Calculated properties

MnBaO2S (P4/mmm), lattice parameters set to BaTiO2S values by RPBE → N(E) within ~0.2 eV of EF 0.745 states/eV per atom, spin polarisation near the Fermi level 54.47 %, largest local magnetic moment (spin contribution) 3.320 μ_B
Sn2HfSiO8 (Cmm2), uniaxial strain ∥ [010]: -2.25% by HSE06@PBE → calculated lowest direct bandgap 3.861 eV
2H-WSe2 (P63/mmc) by LDA+SOC → calculated lowest direct bandgap 1.270 eV [measured: smallest direct gap 1.62 eV (spectroscopic ellipsometry)]
alpha-WC, (0001)-plane biaxial strain: +1.5% by DFT-PBEsol → N(E) within ~0.2 eV of EF 0.162 states/eV per atom, average vF 5.034 10⁵ m/s, E(ε) − E(0) 12.93 meV per atom, average in-plane normal stress (+ tensile, − compressive) 12.88 GPa
SnSe (Fm-3m), lattice parameters set to GeSe values by TPSS (remark: doubtful: so small a gap may close between the k-points) → calculated band gap 0.02 eV [measured: unstrained SnSe (orthorhombic, Pnma): band gap 0.9 eV]
SnInAg5Sb (Pmm2), (001)-plane biaxial strain: +1.5% by DFT (LDA) → N(E) within ~0.2 eV of EF 0.288 states/eV per atom, E(ε) − E(0) 1.581 meV per atom, average in-plane normal stress (+ tensile, − compressive) 1.177 GPa
MgZnO2 (R-3m), +1% uniaxial strain along [11-20] by MACE-MPA-0 (machine-learned potential) → lowest q = 0 optical phonon frequency ν_opt (minus sign if imaginary) 101.5 1/cm
CaSeO4 (F-43m) by revPBE+D3(BJ) → lowest q = 0 optical phonon frequency ν_opt (minus sign if imaginary) -239.9 1/cm